## InDy2Te [#63], neutral V_Te, Te-rich
r2SCAN+rVV10 results
ΔE_f: 4.40 eV

## Mo7SF48 [#229]
HSE06+D3 results
net spin moment: 0.00 μB/atom

## ordered In0.5Al0.5N(210) [#33]
r2SCAN results
specific surface energy: 1.90 J/m^2

## SnScH(20-21) [#187]
r2SCAN results
specific surface energy: 0.99 J/m^2

## Ga3AuSc4 [#123]
r2SCAN+rVV10 results
formation enthalpy: -0.70 eV atom⁻¹

## AlSnO4B [#62]
HSE06 results
computed VBM–CBM gap: 3.74 eV
lab value: band gap = 3.73 eV (powder, UV/Vis diffuse reflectance)

## MgCs2Br4 [#139]
r2SCAN results
net spin moment: 0.00 μB/atom

## Ag2HgGeTe4 [I-42m]
r2SCAN+rVV10 results
G: 13 GPa
Young's modulus: 36 GPa

## MnNi3Mg3O8(010) [#12]
r2SCAN+U results
specific surface energy: 1.16 J/m^2

## Co5MnGe2 [#139]
r2SCAN results
crystallographic density D_x: 8.77 g/cc
energy above the lowest-energy combination of other phases: 134 meV atom⁻¹
cohesive energy: 4.36 eV atom⁻¹
electronic density of states at the Fermi level N(E_F): 0.42 per eV per atom

## Cu3IrMg2(21-31) [#166]
r2SCAN results
work function: 3.98 eV

## TiBa4As4 [#218]
HSE06 results
computed minimum direct band gap: 1.62 eV
computed band-gap energy (incl. SOC): 1.55 eV

## Al7Cu5Zr [#44]
r2SCAN results
B_0: 131 GPa

## α-Na2Si2O5
r2SCAN results
crystallographic density D_x: 2.46 g/cc
energy above the lowest-energy combination of other phases: 7 meV atom⁻¹
cohesive energy: 5.58 eV atom⁻¹
lab value: density = 2.48 g/cm³ (α, high-temperature orthorhombic)

## Y3Si6N11 [#100], Cl_i
the study of a defect in HSE06 (with r2SCAN's lattice and size correction) results
depth of the defect donor level from the conduction band edge (HSE06 hybrid functional): 3.43 eV
HSE06 defect acceptor level above the VBM: 0.91 eV
HSE06 ionization energy of the deepest defect level, measured from the nearer band edge: 0.91 eV

## HfBa2O4 [#139]
r2SCAN results
computed VBM–CBM gap: 3.84 eV

## BeZnSi2N4 [#82]
r2SCAN+rVV10 results
net spin moment: 0.00 μB/atom

## Sn2Al6Co [#189]
PBEsol results
area-averaged γ of the equilibrium crystal shape (ECS): 0.836 J/m^2
percentage area of the main crystallographic form in the equilibrium habit: 54 %
equilibrium crystal shape (ECS) flatness: 1
elongation ratio of the Wulff shape: 1.23
sphericity of the equilibrium crystal shape: 0.93
formation energy E_f of 5 nm NPs: 0.012 eV atom⁻¹

## SnNa2Se3 [#14]
PBEsol results
B_0: 14 GPa

## Co2Zr5 [#15]
revTPSS results
net spin moment: 0.00 μB/atom

## Ti4ZrN [#15], neutral V_N
r2SCAN results
total magnetic moment change ΔM upon vacancy formation: 0.00 μB

## Sr2NiWO6 [I4/m], (100) surface
r2SCAN+U results
CO adsorption energy at a metal or metalloid cation site: -0.31 eV

## CaCdSi2P4 [I-4], (102) surface
r2SCAN+rVV10 results
specific surface energy: 0.85 J/m^2

## Al6Sr5O14 [#36]
HSE06 results
computed VBM–CBM gap: 5.72 eV